DFT results

When the neutral lanthanum vacancy in BiLaLi2Se4 (space group P2/m) (32-atom cell) is calculated with PBEsol, the calculated largest Eg near the Fermi energy is 1.284 eV and the calculated E_LUMO − E_HOMO is 0.000 eV.

We ran HSE06 on a neutral Al-on-In antisite (site 1 of 3) in In3GaAl2As6 (space group Cm) (36-atom cell) and found that its calculated largest Eg near the Fermi energy is 1.226 eV and its calculated E_LUMO − E_HOMO is 1.226 eV.

When Pd substituting for Si in Bi4Si3O12 (space group I-43d) (1 in 6) is calculated with DD-PBE0 (remark: doubtful), the calculated largest Eg near the Fermi energy is 2.268 eV. As measured, undoped Bi4Si3O12 (I-43d) has an optical gap of 4.35 eV (single crystal, transmission cut-off wavelength).

We ran PBEsol+D3(BJ) on Cd3Zn5S5Se3 (space group Cm) and found that its calculated largest Eg near the Fermi energy is 1.050 eV and its calculated E_LUMO − E_HOMO is 1.050 eV.

When the neutral sulfur vacancy in BaHSI (space group P63mc) (32-atom cell) is calculated with PBE0, the calculated largest Eg near the Fermi energy is 5.188 eV and the calculated E_LUMO − E_HOMO is 5.188 eV.

When Hf3Si3N8 (space group C2) is calculated with HSE06, the calculated largest Eg near the Fermi energy is 2.948 eV and the calculated E_LUMO − E_HOMO is 2.948 eV.

We ran HSE06 on the neutral aluminum vacancy in a sheet of AlNaP2Se6 (40-atom cell) and found that its calculated largest Eg near the Fermi energy is 2.278 eV, its net spin magnetization integrated over the cell is 3 μ_B and its maximum atom-resolved spin moment is 0.246 μ_B.

When NbTa3K4O12 (space group R-3m) is calculated with HSE06, the calculated largest Eg near the Fermi energy is 3.341 eV and the calculated E_LUMO − E_HOMO is 3.341 eV.

We ran HSE06 on the neutral zirconium vacancy in TiZrMg2N4 (space group P2/m) (48-atom cell) (remark: doubtful: the moment doesn't fit the electron count, so bands are partly filled on this k-mesh) and found that its calculated largest Eg near the Fermi energy is 0.698 eV, its calculated E_LUMO − E_HOMO is 0.000 eV, its net spin magnetization integrated over the cell is 2.75 μ_B and its maximum atom-resolved spin moment is 0.628 μ_B.

We ran DD-r2SCANH+SOC on antimony at the niobium position in wolframite-type NbScO4 (space group P2/c) (1 in 4) and found that its calculated largest Eg near the Fermi energy is 5.775 eV and its calculated E_LUMO − E_HOMO is 5.775 eV. Measurements on undoped NbScO4 (monoclinic wolframite-type, P2/c) find a band gap of 4.8 eV (powder, UV-vis diffuse reflectance).

When a neutral Sn-on-Ge antisite (site 1 of 4) in SnGe7 (space group P-4m2) (32-atom cell) is calculated with CAM-B3LYP, the calculated largest Eg near the Fermi energy is 2.376 eV and the calculated E_LUMO − E_HOMO is 2.376 eV. In the lab, SnGe7 (alloy, Fd-3m) shows a band gap of 0.44 eV (film, 295 K, micro-photoluminescence peak of the direct band-edge emission).

When manganese at the zinc position (site 1 of 2) in ordered Mg0.4Zn0.6O (space group Cm) (1 in 9) is calculated with PBEsol (remark: doubtful: it relaxed to a cell whose proportions differ from the given one's by over 8%), the calculated largest Eg near the Fermi energy is 0.588 eV and the calculated E_LUMO − E_HOMO is 0.156 eV. As measured, Mg0.4Zn0.6O (alloy, wurtzite, P63mc) has an optical gap of 4.35 eV (film, 298 K, direct-gap plot, excitonic edge, barrier layer, optical transmittance).

We ran AM05 on the neutral indium vacancy (site 3 of 5) in ordered In0.625Al0.375P (space group Cm) (32-atom cell) (remark: doubtful: the moment doesn't fit the electron count, so bands are partly filled on this k-mesh) and found that its calculated largest Eg near the Fermi energy is 1.118 eV and its calculated E_LUMO − E_HOMO is 0.000 eV.

When gamma-Y2Si2O7 (space group P21/c) is calculated with DD-r2SCANH, the calculated largest Eg near the Fermi energy is 8.458 eV and the calculated E_LUMO − E_HOMO is 8.458 eV.

We ran HSE06 on bismuth at the selenium position (site 1 of 2) in Cu3PSSe3 (space group Cm) (1 in 12) and found that its calculated largest Eg near the Fermi energy is 0.245 eV and its calculated E_LUMO − E_HOMO is 0.000 eV.

We ran TM on a neutral Br vacancy (4-fold site) in KBr3 (space group R-3m) (32-atom cell) and found that its calculated largest Eg near the Fermi energy is 1.156 eV and its calculated E_LUMO − E_HOMO is 0.893 eV.